Computed values

Calculations on LuNbP2I2 [Pm] with PBE+D3(BJ) yield an atomic volume of 26.3 Å³/atom.
With DFT-LDA, we obtain for Ga4Al3As7 [Cm] (+2.4% biaxial strain in the (100) plane) a me* of 0.05 mₑ.
Calculations on CoSnH3 [#63] with DFT-LDA yield a ΔHf of 0.06 eV per atom.
Calculations on ordered ZnSe0.5Te0.5 [#160] ((0001)-plane biaxial strain: -1%) with GGA-PBEsol yield a strain-induced change in total energy of 2.159 meV per atom and a mean in-plane stress (negative in compression) of -1.183 GPa.
Calculations on ordered MoS1.25Se0.75 [#6] ((001)-plane biaxial strain: -0.8%) with PBE+D3(BJ) (remark: doubtful) yield a me* of 0.64 mₑ.
With PET-OMat-S (machine-learned potential), we obtain for Bi2SbTe3 [#164] an atomic volume of 32.0 Å³/atom.
Calculations on Co4NiPtCu2 [#10] with DFT-LDA yield an atomic volume of 11.0 Å³/atom.
With GGA-PBE, we obtain for W2TiRuO8 [#6] ((001)-plane biaxial strain: +1.5%) an electronic density of states near the Fermi level (within about 0.4 eV) of 0.433 states/eV per atom, a strain-induced change in total energy of 4.165 meV per atom and a mean in-plane stress (negative in compression) of 3.924 GPa.
Calculations on Al6P5As [#115] (under 2 GPa) with GGA-PBEsol (remark: without LO-TO splitting) yield a top zone-centre optical mode of 483 cm⁻¹.
Experimentally, As (R-3m) has a volume of 21.30 Å³/atom (4 K, diffraction). With r²SCAN, we obtain for simple cubic As an atomic volume of 19.8 Å³/atom.
With GGA-PBEsol, we obtain for a 2D sheet of GeSe an ionization potential of 4.27 eV.
Calculations on Gd2O2Se [#164] (-0.75% uniaxial deformation along [0001]) with GGA-PBEsol yield a maximum atom-resolved spin moment of 6.776 μ_B, a strain-induced change in total energy of 0.467 meV per atom and a uniaxial stress σ (positive in tension) of -1.135 GPa.